In experiments on ZrO2 (Fm-3m), the band gap is 5.8 eV (cubic fluorite, indirect). We ran GW (G0W0@PBE) on cubic zirconia (space group Fm-3m) and found that its theoretical band gap is 4.77 eV.
We ran GGA-PBEsol on Ag10YK (space group P6/mmm) (uniaxial [1-100] strain of -0.8%) and found that its lattice constant a is 5.500 Å, its lattice constant c is 9.179 Å, its density is 8.284 g/cm³, its mean distance to the nearest neighbour is 2.832 Å, its shortest distance from K to its first shell of neighbours is 3.169 Å and its longest distance from K to its first shell of neighbours is 3.615 Å.
We ran r2SCAN+rVV10 on dicesium trisulfide (space group Cmc21) ([010], [001] shear strain component = +1.8%) and found that its hole mass (harmonic mean over directions) is 3.147 m_e, its energy relative to the unstrained cell is 0.231 meV/atom and its shear stress is 0.121 GPa.
When GaAlPSb (space group Pmm2) (+4.5% shear strain between [010] and [001]) is calculated with DFT-LDA (remark: doubtful: the gap is so narrow that the bands may be crossed or inverted), the theoretical smallest direct gap is 0.266 eV.
We ran r²SCAN on Ni3Zr3Sb4 (space group I-43d) (pressure: 7.5 GPa) and found that its lowest optical phonon at the zone centre (negative if imaginary) is 98.16 cm⁻¹.
Measurements on unstrained Li3VO4 (Pmn21) find a volume of 10.65 Å³/atom (diffraction). We ran r²SCAN on Li3VO4 (space group Pnma) (+3% uniaxial strain along [001]) and found that its volume is 10.9 Å³ per atom.
When Sc2Ge2Se5 (space group P-3m1) is calculated with GGA-PBE, the hole mass (harmonic mean over directions) is 0.636 m_e.
In experiments on TiO2 (phase not stated), the bulk modulus is 215 GPa. When TiO2(B) (space group C2/m) is calculated with Buckingham (force field), the bulk modulus is 184 GPa.
We ran GGA-PBE on ordered Al1.5Ga0.5S3 (space group R3) (uniaxial [0001] strain of +2.25%) and found that its lattice constant a is 6.082 Å, its lattice constant c is 16.92 Å, its density is 3.153 g/cm³, its mean distance to the nearest neighbour is 2.402 Å, its shortest distance from S to its first shell of neighbours is 2.394 Å and its longest distance from S to its first shell of neighbours is 2.595 Å.
When ZnMg2O3 (space group I4/mmm) ([001], [110] shear strain component = +1.5%) is calculated with GGA-PBEsol, the energy relative to the unstrained cell is 0.813 meV/atom and the shear stress is 1.824 GPa.
When ordered W0.25Mo0.75Te2 (space group Imm2) (-2.4% equibiaxial strain in (010), other strain components zero) is calculated with rVV10, the mean in-plane stress, positive in tension is -3.858 GPa.
We ran r²SCAN on AlFeBi2O6 (space group P4/mmm) (remark: doubtful) and found that its net moment is 0.23 μB per atom.